Simulation summary

WMoN2 (P3m1, No. 156), C_{i}^{0}, 32-atom cell
functional: GGA-PBEsol
largest shift of a host atom: 0.255 Å

RbBSe3(010) surface (P21/c, No. 14), 6.1 Å film
functional: HSE06@PBE
calculated band gap: 2.8 eV

chalcopyrite silver aluminium telluride
functional: PBE0
calculated widest gap near the Fermi level: 2.782 eV
calculated gap between filled and empty levels: 2.782 eV
measured: band gap 2.27 eV (chalcopyrite, 300 K)

HfO2 (Pca21), (100) surface, 7.8 Å film
functional: r²SCAN
remark: doubtful: it includes the strain energy of another functional's geometry
surface energy: 1.5 J/m2

InAl3GaSb5 (Pm)
functional: B3LYP
calculated band gap: 1.4 eV

zinc-blende magnesium selenide (F-43m, No. 216)
functional: GGA-PBE
mean electronic relative permittivity: 4.645
long-wavelength refractive index (mean over directions): 2.155
birefringence (extraordinary less ordinary index): 0.000
measured: MgSe (phase not stated): refractive index 2.44 (at 589 nm); MgSe (rock-salt, Fm-3m): electronic permittivity 5.95

MgZn4O5 (R3m, No. 160), Vac_{O}^{0} (site 3 of 5), 30-atom cell, from the pure elements
functional: LDA
formation energy: 4.8 eV

NaLiS2(010) surface (C2/m, No. 12), 9.2 Å film
functional: GGA-PBE
remark: doubtful: it includes the strain energy of another functional's geometry
surface energy: 0.4 J/m2

ZrTi3S5O3 (Amm2)
functional: GGA-PBEsol
volume: 17 Å³/atom

ZnO (P42/mnm), neutral Zn interstitial, under +3% of biaxial strain in the (001) plane, 32-atom cell
functional: GGA-PBEsol
largest shift of a host atom: 1.437 Å

titanium monoselenide (TiSe) (Pnma, No. 62), (010) facet, 5.1 Å film
functional: GGA-PBEsol
density of states within about 0.4 eV of the Fermi level: 0.919 states/eV per atom

SrBiS2F, neutral S vacancy (5-fold site) in a sheet, 20-atom cell
functional: GGA-PBEsol
remark: doubtful
work function: 4.2 eV

SnPtS4 (P2/m, No. 10), nanosheet, 2 layers
functional: optB86b-vdW
electron affinity: 5.0 eV

Hf2TiVSi8 (Cm, No. 8)
functional: r²SCAN
remark: doubtful: it includes the strain energy of another functional's geometry
formation energy: -0.4 eV/atom

Tl2As2SnS6 (P-3), neutral S vacancy, 33-atom cell
functional: r²SCAN
calculated widest gap near the Fermi level: 0.627 eV
calculated gap between filled and empty levels: 0.627 eV
measured: undoped Tl2As2SnS6 (P-3): band gap 1.68 eV (powder, diffuse reflectance)

TaMoS4 (Cm, No. 8), nanosheet, 1 layer
functional: PBE+D3(BJ)
cleavage energy: 0.6 J/m2

hcp copper(0001) surface, 8.4 Å film
functional: PW91
work function: 4.5 eV
measured: Cu (Fm-3m): work function 4.47 eV

NiTeSe(11-20) surface (P3m1, No. 156), 3.7 Å film
functional: GGA-PBEsol
remark: doubtful: the gap is so narrow that the bands may be crossed or inverted
calculated smallest direct gap: 0.629 eV

NbMoCr2N2(110) surface (P4mm, No. 99), 8.5 Å film
functional: GGA-PBEsol
remark: doubtful: it includes the strain energy of another functional's geometry
surface energy: 2.1 J/m2

L21 ScCu2In(110) surface, 8.9 Å film
functional: GGA-PBE
remark: doubtful: it includes the strain energy of another functional's geometry
surface energy: 1.3 J/m2

Sn4GeSeTe4(11-20) surface (R3m, No. 160), 6.5 Å film
functional: AM05
remark: doubtful: it includes the strain energy of another functional's geometry
surface energy: 0.4 J/m2

SnGe2SeTe2 (P3m1, No. 156), Vac_{Ge}^{0} (6-fold site), 24-atom cell, from the pure elements
functional: GGA-PBEsol
remark: doubtful: it includes the strain energy of another functional's geometry
formation energy: 0.8 eV

BiSbSe2Te (R3m, No. 160), nanosheet, 3 layers
functional: PBE+D3(BJ)
cleavage energy: 0.4 J/m2

Si2CGe (R3m), (11-20) surface, 6.7 Å film
functional: LDA
remark: doubtful: it includes the strain energy of another functional's geometry
surface energy: 0.9 J/m2

AgPb (Pm-3m), (110) surface, 7.8 Å film
functional: PET-OMat-S (machine-learned potential)
surface energy: 0.3 J/m2

B20 AlPt(001) surface (P213, No. 198), 9.7 Å film
functional: MEAM (force field)
surface energy: 1.4 J/m2

CaPbHfTiO6 (Pm, No. 6)
functional: GGA-PBEsol
remark: doubtful
hole mass (harmonic mean over directions): 1.663 m_e

Lu3AlO6 (R-3, No. 148)
functional: r²SCAN
electron effective mass: 0.40 m_e

titanium orthosilicate (TiSiO4) (F-43m, No. 216), Al_{Si}, 1 in 4
functional: PET-OMat-S+D3(BJ) (machine-learned potential)
substitution energy: 2.2 eV

Ge2Sc2Te5 (P-3m1), neutral Te interstitial, 36-atom cell
functional: r2SCAN0
remark: doubtful
calculated widest gap near the Fermi level: 0.971 eV
net spin moment of the cell: 2 μB
largest spin moment on one atom: 0.677 μB

FeB-type titanium monosilicide(001) surface, 5.0 Å film
functional: LDA
work function: 4.5 eV

L12 Fe3Ge(111) surface, 4.1 Å film
functional: PET-OMat-S (machine-learned potential)
surface energy: 1.6 J/m2